Calculated properties

## Cu2NiSiO4 in P2/m, #10, +1.6% [001] uniaxial strain
MACE-MPA-0 (machine-learned potential) results
strain energy: 2.294 meV per atom
uniaxial stress (tension positive): 4.431 GPa

## Ba4Po3Te in Pm-3m, #221
DFT-r2SCAN results
effective mass of electrons: 0.37 mₑ

## V4Mo in R-3m, #166, under 12 GPa pressure
PET-OMAD-S (machine-learned potential) results
frequency of the lowest Γ-point optical mode (negative values denote imaginary frequencies): 185.7 cm-1

## Ti6SeO5 in P-62m, #189, under biaxial strain of -1% in the (10-10) plane
DFT-r2SCAN results
strain energy: 3.026 meV per atom
average of the two in-plane principal stresses (tension taken as positive): -4.593 GPa

## In3GaAl2P6 in Pmm2, #25
GW (G₀W₀@r2SCAN) results
theoretical band gap: 2.24 eV

## Ga2AlAsSb2 in Imm2, #44
DFT-HSE06 results
cell volume per atom: 26.9 Å³/atom

## Zr2AgGa in P4/mmm, #123
DFT-HSE06 results
B0: 112 GPa

## FeRu3 in C2/m, #12
MACE-MPA-0 (machine-learned potential) results
remark: not the ground state
cell volume per atom: 13.5 Å³/atom

## GaVO4 in Cmcm, #63
HSE06+BSE results
binding energy of the lowest zero-momentum exciton: 1.295 eV
E_opt (first bright exciton): 3.587 eV
index of refraction at 589 nm (excitons included): 2.131

## defect chalcopyrite CdAl2Se4
DFT-HSE06 results
theoretical band gap: 3.08 eV
experiment: band gap 3.08 eV (13 K, optical energy gap)

## Sn3CGe2 in I-4m2, #119
DFT-PBEsol results
remark: without LO-TO splitting
highest-frequency Γ mode without LO–TO splitting: 438 cm-1

## Ca2CuO2Cl in R-3m, #166
DFT-PBEsol results
static refractive index n(0) averaged over directions: 1.995
birefringence Δn (ne − no): -0.109

## Zr3FeO in Pm-3m, on the lattice of Zr3TiO
rSCAN results
magnetic moment: 0.51 μB per atom

## Sc2RhZn in Fm-3m, #225
DFT-PBEsol results
average DOS within approximately ±0.2 eV of the Fermi level: 0.606 states/eV per atom
Fermi velocity averaged over the Fermi surface: 5.271 10⁵ m/s
G_VRH: 39.75 GPa
polycrystalline Young's modulus (Hill): 107.0 GPa
elastic stiffness constant C11: 157.2 GPa
elastic stiffness constant C12: 94.50 GPa

## YRhAu2 in P4/mmm
LAK results
E_form: -0.67 eV per atom

## BN in F-43m, #216, under biaxial strain of +1.6% in the (110) plane
PET-MAD-S 1.6 (machine-learned potential) results
cell volume per atom: 6.0 Å³/atom
experiment: unstrained BN (F-43m): volume 5.91 Å³/atom (diffraction)